| crystal | symmetry | case | method | remark | calculated band gap E_g [eV] | observed |
|---|---|---|---|---|---|---|
| Au3CsSe2 | P-3m1 | - | GW (G0W0@PBE) | - | 2.04 | - |
| SnGe3O8 | C2/m | - | GW (G0W0@PBE) | - | 3.51 | - |
| Sr2SeSO2 | Cc | - | LDA | doubtful: the cells may differ in a second way, such as a distortion that only some of them made, so their differences needn't come from the stated change | 1.08 | - |
| CrNb2Hf2N5 | I4/mmm | biaxially strained by +2.4% in the (001) plane, cell otherwise fixed | PBEsol | - | 0.00 | - |
| MoW2Si6 | C222 | [001] axis strained uniaxially by -1% | PBEsol | - | 0.00 | - |
| ordered Hf0.25Zr0.75N | C2/m | - | PBE | - | 0.00 | - |
| Ti2LaKO6 | Amm2 | - | PBEsol | - | 1.84 | - |
| ScGaN2 | P4/mmm | - | HSE06 | - | 0.65 | - |
| alpha-LiAlO2 | R-3m | +1% biaxial strain in the (0001) plane | PBEsol | - | 5.80 | - |
| MoWS2Se2 | - | atomically thin sheet | GFN1-xTB (tight binding) | - | 1.71 | - |
| PtRu3 | Pm-3m | in the unit cell of Fe3Pt | r2SCAN+rVV10 | - | 0.00 | - |
| WNbS2Se2 | Pm | [010] axis strained uniaxially by -0.75% | GFN1-xTB (tight binding) | - | 0.00 | - |
| ordered Ti0.5Zr0.5C | P4/nmm | - | PBEsol | - | 0.00 | - |
| ordered Ga0.75Al0.25As | Cm | under biaxial strain of -1.5% in the (010) plane | PBE+D3(BJ) | - | 0.70 | Ga0.75Al0.25As (alloy, F-43m): band gap 1.81 eV (film, 300 K, direct, reflectivity) |
| PbCu2GeS4 | I-4 | biaxially strained by +2.4% in the (001) plane, cell otherwise fixed | LDA | - | 0.56 | unstrained PbCu2GeS4 (phase not stated): band gap 1.55 eV (trigonal) |
| alpha-GeTe | R3m | - | HSE03 | - | 0.53 | band gap 0.6 eV (distorted rock salt) |
| Hf2YKO6 | P4/mmm | - | HSE06@PBE | - | 4.92 | - |
| Ti2WHfO8 | Cmmm | [100] axis strained uniaxially by -1% | HSEsol | - | 0.00 | - |
| Ge2BiSbS5 | Cm | -0.5% uniaxial strain along [001] | LDA | - | 0.30 | - |
| CdZnTe2 | P3m1 | - | PBE | - | 0.62 | - |
| MgTiO3 | C2/m | - | PBE | - | 3.51 | MgTiO3 (R-3): band gap 3.7 eV (298 K) |
| ordered Ge0.25Sn0.75O2 | Pmmm | - | r2SCAN | - | 0.30 | - |
| SnHf3O8 | Amm2 | - | GLLB-SC | - | 5.52 | - |
| ordered Hf0.5Zr0.5O2 | P-4m2 | at p = 9 GPa | GW (G0W0@PBE) | - | 5.89 | - |